Calculated properties

titanium monosilicide (Cmmm, no. 65), -1% strain applied along the [001] axis by GGA-PBEsol => density of states within about 0.2 eV of the Fermi level 0.541 states/eV per atom, energy relative to the unstrained cell 0.911 meV/atom, uniaxial stress, positive in tension -2.008 GPa
Ta$_{2}$V$_{3}$CN$_{4}$ (P3m1, no. 156), ε$_{biax}$ = +2.4% in the (10-10) plane by r²SCAN => density of states within about 0.2 eV of the Fermi level 0.373 states/eV per atom, energy relative to the unstrained cell 25.80 meV/atom, mean in-plane stress, positive in tension 17.28 GPa
ScPtSn$_{2}$ (P4/mmm, no. 123), at the lattice parameters of LuPtSn$_{2}$ by WC => density of states within about 0.2 eV of the Fermi level 0.519 states/eV per atom
Co$_{3}$NiGeSi$_{3}$ (Pm, no. 6) by revTPSS => density of states within about 0.2 eV of the Fermi level 0.365 states/eV per atom
TiMoN2 (P-3m1), on the lattice of HfMoN2 by GGA-PBEsol (remark: doubtful) => density of states within about 0.2 eV of the Fermi level 0.294 states/eV per atom
platinum monogermanide (F-43m, no. 216) by vdW-DF-cx => density of states within about 0.2 eV of the Fermi level 0.432 states/eV per atom, mean Fermi velocity 9.297 10⁵ m/s, energy relative to the Pnma structure 441.3 meV/atom
iron arsenide (P6$_{3}$/mmc, no. 194), at the lattice parameters of FeSb by r²SCAN => density of states within about 0.2 eV of the Fermi level 1.218 states/eV per atom, mean Fermi velocity 2.292 10⁵ m/s, spin polarisation near the Fermi level -65.59 %, largest spin moment on one atom 3.111 μB; vs observed: unstrained FeAs (MnP type): ordered moment 0.5 μB (for Fe, helical magnetic structure)
hexagonal ReVS₂Se₂ (P6̄m2) by PBE+D3(BJ) => density of states within about 0.2 eV of the Fermi level 0.638 states/eV per atom, spin polarisation near the Fermi level -11.20 %, largest spin moment on one atom 0.697 μB
Re$_{2}$S$_{3}$Se, 2D sheet by r²SCAN => density of states within about 0.2 eV of the Fermi level 0.246 states/eV per atom
copper monotelluride, 2D sheet by DFT-LDA (remark: doubtful) => density of states within about 0.2 eV of the Fermi level 0.301 states/eV per atom
FeBiO3 (Pm-3m) by GGA-PBEsol => density of states within about 0.2 eV of the Fermi level 0.551 states/eV per atom, spin polarisation near the Fermi level -63.20 %, largest spin moment on one atom 2.419 μB; vs observed: FeBiO3 (R3c): ordered moment 3.9 μB (for Fe, give or take 0.2, including the spin that spreads onto neighbouring oxygen, at 5 K, by inelastic neutron scattering, on a single crystal)
GaAlNAs (Pmm2), on the lattice of GaAlNP by PBE+D3(BJ) => density of states within about 0.2 eV of the Fermi level 0.142 states/eV per atom
SnSi$_{3}$Ge$_{4}$ (R3m, no. 160), ε$_{biax}$ = -3.6% in the (10-10) plane by GGA-PBEsol => density of states within about 0.2 eV of the Fermi level 0.079 states/eV per atom, energy relative to the unstrained cell 29.53 meV/atom, mean in-plane stress, positive in tension -5.753 GPa
Fe$_{5}$Co$_{3}$Pt$_{2}$ (R-3m, no. 166) by RPBE => density of states within about 0.2 eV of the Fermi level 1.143 states/eV per atom, spin polarisation near the Fermi level -73.13 %, largest spin moment on one atom 2.892 μB
ThZn$_{2}$ (P6/mmm, no. 191) by r2SCAN+rVV10 => density of states within about 0.2 eV of the Fermi level 0.982 states/eV per atom, mean Fermi velocity 3.592 10⁵ m/s
RhCo (R-3m, no. 166) by DFT-LDA => density of states within about 0.2 eV of the Fermi level 1.576 states/eV per atom, mean Fermi velocity 3.789 10⁵ m/s, spin polarisation near the Fermi level -0.51 %, largest spin moment on one atom 1.191 μB
TiCrCSi (R3m, no. 160), -1.5% strain applied along the [0001] axis by r²SCAN => density of states within about 0.2 eV of the Fermi level 0.857 states/eV per atom, mean Fermi velocity 2.405 10⁵ m/s, energy relative to the unstrained cell 1.708 meV/atom, uniaxial stress, positive in tension -3.231 GPa
TaNb2C3 (Immm), -1.5% uniaxial strain along [001] by LAK => density of states within about 0.2 eV of the Fermi level 0.314 states/eV per atom
Ba$_{2}$TiRuO$_{6}$ (P4/mmm, no. 123) by DFT-LDA => density of states within about 0.2 eV of the Fermi level 0.378 states/eV per atom, largest spin moment on one atom 0.000 μB
Hf$_{3}$Te$_{4}$ (R-3m, no. 166) by rev-vdW-DF2 => density of states within about 0.2 eV of the Fermi level 0.773 states/eV per atom
Mn6RuPtN2 (P4/mmm), +1.5% biaxial strain in the (001) plane, other dimensions held by GGA-PBEsol (remark: doubtful) => density of states within about 0.2 eV of the Fermi level 0.790 states/eV per atom, spin polarisation near the Fermi level 18.19 %, largest spin moment on one atom 3.125 μB, energy relative to the unstrained cell 5.303 meV/atom, mean in-plane stress, positive in tension 5.709 GPa
PbCdTe$_{2}$ (R-3m, no. 166), ε$_{biax}$ = +0.5% in the (0001) plane by GGA-PBE (remark: doubtful) => density of states within about 0.2 eV of the Fermi level 0.093 states/eV per atom
HfMoSi (Ima2, no. 46) by LAK => density of states within about 0.2 eV of the Fermi level 0.478 states/eV per atom
copper gallium telluride (P4/mmm, no. 123) by GGA-PBE => density of states within about 0.2 eV of the Fermi level 0.456 states/eV per atom, mean Fermi velocity 7.760 10⁵ m/s
PtPbCSn (P3m1, no. 156), at the lattice parameters of GePbCSn by rev-vdW-DF2 => density of states within about 0.2 eV of the Fermi level 0.542 states/eV per atom
Na$_{2}$TlIn (F-43m, no. 216) by DFT-LDA => density of states within about 0.2 eV of the Fermi level 0.334 states/eV per atom, mean Fermi velocity 6.921 10⁵ m/s
Hf$_{4}$WC$_{5}$ (R-3m, no. 166) by r2SCAN+rVV10 => density of states within about 0.2 eV of the Fermi level 0.174 states/eV per atom
SnSeTe, 2D sheet by GGA-PBE => density of states within about 0.2 eV of the Fermi level 0.732 states/eV per atom
NbSn$_{3}$S$_{8}$, 2D sheet by r²SCAN => density of states within about 0.2 eV of the Fermi level 0.355 states/eV per atom
3R beta-indium(III) selenide by DFT-LDA => density of states within about 0.2 eV of the Fermi level 0.132 states/eV per atom
platinum digermanide (I4/mmm, no. 139) by rSCAN => density of states within about 0.2 eV of the Fermi level 0.482 states/eV per atom, mean Fermi velocity 7.211 10⁵ m/s
ZrSiGe$_{2}$ (P3m1, no. 156) by DFT-LDA => density of states within about 0.2 eV of the Fermi level 0.652 states/eV per atom